First-principles data

MACE-MPA-0+D3(BJ) (machine-learned potential) gives tetragonal SrBaOTe [P4/nmm, tetragonal] (superlattice with a 1 + 1 repeat) a formation enthalpy of -2.3 eV per atom. HSE06 predicts that Sr2Fe2Bi2N [C2/m] (remark: not the ground state; doubtful: the cells may be in different spin or electronic states, so their differences needn't come from the stated change) has a net magnetization of 1.0 μB/atom. LDA gives tetragonal HgAgNi$_{8}$Hf$_{2}$ [P-4m2, tetragonal] (superlattice with a 1 + 1 repeat) a density of states within about 0.4 eV of the Fermi energy of 0.719 states/eV per atom. r²SCAN predicts that orthorhombic Al$_{2}$GaInSb$_{2}$As$_{2}$ [P222, orthorhombic] (superlattice with a 2 + 2 repeat) has a D$_{calc}$ of 5.935 g/cm3, an average nearest-neighbour interatomic distance of 2.691 Å, a unit-cell edge length a of 3.125 Å, a lattice constant b of 7.467 Å, a c-axis length of 15.15 Å and an average distance d$_{avg}$ from Sb to the 6 nearest atoms of 2.952 Å. TM gives tetragonal CuRu$_{2}$Hf [P4/mmm, tetragonal] a density of states within about 0.4 eV of the Fermi energy of 1.024 states/eV per atom. GGA-PBEsol gives hexagonal CrMnB$_{4}$ [P6/mmm, hexagonal] (superlattice with a 2 + 2 repeat) a formation enthalpy of -0.4 eV per atom. SevenNet-0 (machine-learned potential) predicts that hexagonal LuY [P-6m2, hexagonal] (superlattice with a 1 + 1 repeat) (remark: doubtful: it relaxed to a cell whose proportions differ from the given one's by over 8%) has a formation enthalpy of 0.0 eV per atom. Experimentally, Cu (Fm-3m) has a volume of 11.79 Å³/atom (293 K, diffraction). GGA-PBEsol predicts that hcp Cu has a volume of 11 Å³/atom.